DFT results

Compound  Symmetry  System  Method  Remark  Result  measured
Nb3Sb  Pm-3n  -  PET-OMat-S (machine-learned potential)  -  longitudinal speed of sound in a polycrystal 5.032 km/s; transverse speed of sound in a polycrystal 2.442 km/s; elastic Debye temperature 307.1 K  Debye temperature = 345 K (by calorimetry)
AuSn2Sb2  C2/c  (001) surface, 13.0 Å film  DFT (r2SCAN)  -  work function 4.2 eV  -
Ag2InGaTe4  I-4  Ti-on-Ga substitution (Ti_{Ga}), 1 in 5  DFT-PBE  doubtful  theoretical widest gap near the Fermi level 0.490 eV  AgGa0.5In0.5Te2 (alloy, I-42d): band gap = 1.14 eV (film, optical absorption)
Mg10CdPb  P-62m  -  MACE-MPA-0 (machine-learned potential)  -  energy of formation 0.0 eV/atom  -